Simulation summary

With r2SCAN meta-GGA, we obtain for the WMoGe2Si2 (110) surface in C2/m (9.0 Å slab) a DOS within ~0.2 eV of EF of 0.454 states/eV per atom.
In the lab, MgH2MoO5 (P-1) shows a volume of 11.79 Å³/atom (diffraction). Calculations on MgH2MoO5 in P-1 with PET-OMAD-S (machine-learned potential) yield an average volume per atom of 11.8 Å³/atom.
With DFT (PBE), we obtain for a neutral H interstitial defect in CsCl-type LiHg (32-atom supercell, Li-rich conditions) an E_form of 0.60 eV.
With DFT (PBE), we obtain for the CaCo2P2 (100) surface in I4/mmm (7.7 Å slab) an E_surf of 1.24 J/m².
With DFT (PBE), we obtain for Al substituting for Zn in ZnHfF6 in Fm-3m (1 in 4) an a-axis length of 7.943 Å, an average distance from the dopant site to its 6 nearest neighbors of 1.860 Å and a relative change in mean atomic volume of -6.937 %.
With DFT (PBE), we obtain for the face-centered cubic Ru (311) surface (9.2 Å slab) a DOS within ~0.2 eV of EF of 1.406 states/eV per atom.
With DFT-LDA, we obtain for a neutral N vacancy (site 3 of 6) in GaAl5N6 in Cm (36-atom cell) (remark: doubtful: the moment doesn't fit the electron count, so bands are partly filled on this k-mesh) a net spin magnetic moment per cell of 0.760 μB and a maximum local spin moment of 0.038 μB.
With DFT (PBEsol), we obtain for Ti8C5 in R-3m a DOS within ~0.4 eV of EF of 0.502 states/eV per atom.